DFT results

CrMnNi2 (I-4m2, tetragonal)
functional: DFT (r2SCAN)
mean Bader charge (Cr): 0.63 e
mean Bader charge (Mn): 0.38 e
mean Bader charge (Ni): -0.51 e

C12H16N2O2S (P-1)
functional: r²SCAN+rVV10 shifted to the HSE06 gap
onset of direct absorption at 1 per μm: 4.82 eV
calculated onset above band gap: 0.07 eV
onset of direct absorption at 10 per μm: 4.85 eV
direct absorption at 589 nm: 0.00 per μm
efficiency of an ideal solar cell 0.5 μm thick by direct absorption: 0.0 %

MoMnNi2P4 (Pmm2, orthorhombic)
functional: DFT (r2SCAN)
shear modulus: 97.6 GPa
Young's modulus: 244 GPa
Poisson ratio: 0.25
density: 6.27 g/cm³
hydrostatic bulk modulus: 163 GPa
universal anisotropy index: 0.17

Ba2InSb2 (Cmc21, orthorhombic)
functional: r²SCAN+rVV10
energy of formation: -0.97 eV/atom

Li2CaPuS4 (I-4m2, tetragonal)
functional: hybrid DFT (HSE06)
calculated least direct gap: 1.69 eV

Ag7Zn2GaSn2 (Cmmm, orthorhombic)
functional: DFT (r2SCAN)
interband ε2 (3 eV): 8.1
interband ε2 (5 eV): 3.8

Y5Si3C (P63/mcm, hexagonal)
functional: DFT (r2SCAN)
density: 4.49 g/cm³

Mg3AgBi (P21/m, monoclinic)
functional: DFT (r2SCAN)
field gradient Vzz (Ag): 9.09 ×10²¹ V/m²
field gradient's asymmetry (Ag): 0.24
field gradient Vzz (Bi): 31.5 ×10²¹ V/m²
field gradient's asymmetry (Bi): 0.14
quadrupole coupling size (Bi): 321 MHz
highest NQR line (Bi): 53.5 MHz

BaMnSnS4 (Fdd2, orthorhombic)
functional: r²SCAN+rVV10
electron mass (along c): 2.8 m_e
electron mass (along b): 6.2 m_e
electron mass (along a): 7.4 m_e

Rb3HgCl5 (I4/mcm)
functional: r²SCAN+rVV10
volume: 30.6 Å³/atom

Ba2CaTe3 (P-3m1, trigonal)
functional: r²SCAN+rVV10
mean electron mass: 0.38 m_e

Ag2Bi2Al2S3Cl8 (P-62c, hexagonal)
functional: hybrid DFT (HSE06)
calculated least direct gap: 2.82 eV
calculated band gap with spin-orbit coupling: 2.07 eV
calculated least direct gap with spin-orbit coupling: 2.07 eV
measured: band gap 2.2 eV (powder, diffuse reflectance)

C6H14N4 (C2/c)
functional: r²SCAN+rVV10
electron density of states mass: 7.6 m_e
effective density of conduction states at 300 K: 5.3e+20 per cm³
distance to the next conduction band: 0.00 eV
hole mass: 4.3 m_e
hole density of states mass: 3.7 m_e
effective density of valence states at 300 K: 1.8e+20 per cm³

Ni4SnAs3 (Imm2)
functional: DFT (r2SCAN)
unscreened plasma energy of free electrons: 5.29 eV
least unscreened plasma energy over polarisations: 4.68 eV
lowest plasmon: 18.50 eV
plasmonic quality −ε1/ε2 at 633 nm: 0.51
sunlight absorbed by an opaque piece: 37 %
daylight through a 10 nm film: 32 %

LiGeSbSe3 (P3m1)
functional: DFT (r2SCAN)
energy of formation: -0.51 eV/atom

Ba2Rh5Ga4 (Fmmm, orthorhombic)
functional: DFT (r2SCAN)
remark: metallic, and in good metals electrons carry most of the heat
bulk over shear modulus: 2.43
longitudinal sound speed: 4.30 km/s
transverse sound speed: 2.22 km/s
mean sound speed: 2.48 km/s
Debye temperature: 273 K
minimum lattice thermal conductivity: 0.66 W/(m K)

ZrTi4In (Cmmm)
functional: DFT (r2SCAN)
states at the Fermi level: 0.92 per eV per atom

KLi6RhO6 (R-3m, rhombohedral)
functional: DFT (r2SCAN)
mean Bader basin volume (K): 17.3 Å³
mean Bader basin volume (Li): 2.8 Å³
mean Bader basin volume (Rh): 10.4 Å³
mean Bader basin volume (O): 15.1 Å³

CuInAl (P4/nmm, tetragonal)
functional: DFT (r2SCAN)
permittivity at 633 nm (ε1): 5.0
permittivity at 633 nm (ε2): 17

KFe2As2 (I4/mmm, tetragonal)
functional: DFT (r2SCAN)
electrons per atom (filled shells, As 4p): 4.2
band centre from the valence band top (filled shells, As 4p): -2.86 eV

La7Pt2S2 (Imm2, orthorhombic)
functional: DFT (r2SCAN)
energy of formation: -1.26 eV/atom

Ca2Zn2In3 (Cmcm, orthorhombic)
functional: DFT (r2SCAN)
reflectance (450 nm): 65 %
reflectance (550 nm): 61 %
reflectance (633 nm): 57 %
reflectance (650 nm): 57 %

GaCr3S6 (P3m1)
functional: DFT (r2SCAN)
band centre from the Fermi level (filled shells, S 3p): -3.53 eV

CsPOS2 (Immm)
functional: r²SCAN+rVV10
nearest neighbours (P–O): 1.67 Å
nearest neighbours (P–S): 1.95 Å
nearest neighbours (Cs–S): 3.64 Å